Calculated properties

Compound; Space group; System; expt.; Functional; Result
stannite SnCdCu2Te4; -; ε = +2.25% along [100], all other strain components zero; -; DFT (r2SCAN); "E(ε) − E(0) 3.058 meV per atom; uniaxial stress (+ tensile, − compressive) 1.422 GPa"
cubic perovskite calcium ferrate(IV); Pm-3m; -; CaFeO3 (Pnma): ordered moment = 3.5 μB (for Fe, the larger of two Fe moments, in a spiral model, at 15 K, by neutron diffraction, on a powder); HSE12; "electronic DOS in a window of about ±0.2 eV centered on the Fermi energy 0.068 states/eV per atom; spin polarization near EF 100 %; largest single-site spin moment (m_max) 3.680 μB"
Cu3CoMg2; R-3m; -; -; hybrid DFT (HSE06); formation energy 0.15 eV/atom
AuPt7; Fm-3m; -; -; DFT (r2SCAN); electronic DOS in a window of about ±0.2 eV centered on the Fermi energy 1.402 states/eV per atom
VTlK2Se4; I-42m; at a pressure of 0.5 GPa; -; PBEsol+DMFT; calculated band-gap energy 1.15 eV
In2ScYN4; I4/mmm; at a pressure of 16 GPa; -; DFT-LDA; volume 11.5 Å³ per atom
TaNbCu2Si4; P4mm; -; -; PET-OMAD-S (machine-learned potential); "GH 91.81 GPa; polycrystalline Young's modulus (Hill) 231.7 GPa; elastic tensor component C11 259.1 GPa; elastic tensor component C12 140.7 GPa; elastic tensor component C13 107.3 GPa; elastic tensor component C33 237.4 GPa"
ZrAl2ZnN4; Pm; -; -; DFT (r2SCAN); electron band mass 0.36 m_e